Simulation summary

r2SCAN0 predicts that Pd on a lattice site (PdGe) (site 1 of 2) in Ge (P4₃2₁2) (1/48 substitution) has a calculated maximum gap around the Fermi energy of 0.783 eV and a calculated energy separation between the highest filled and lowest empty states of 0.783 eV.
r2SCAN meta-GGA gives SrVO₂H (P4/mmm) a D(E) averaged from about 0.4 eV below to about 0.4 eV above EF of 0.259 states/eV per atom, a spin polarisation near the Fermi level of 99.39 % and a largest single-site spin moment (m_max) of 1.477 Bohr magnetons. In the lab, SrVO2H (P4/mmm) shows an ordered moment of 1.56 μB (for V).
SOGGA gives Mn₂AlSi(1 0 0) (I4/mmm) (5.6 Å thick film) a work function of 4.54 eV.
DFT (PBEsol) gives a (10-10)-oriented slab of La₃RuIn (slab thickness of about 13 Å, surface indexed in the ordered cell) an a-axis lattice constant of 5.878 angstrom, a unit cell dimension b of 7.493 angstrom, an average nearest-neighbor distance of 2.897 angstrom and a geometric thickness (center to center of the outermost atoms) of 11.12 angstrom.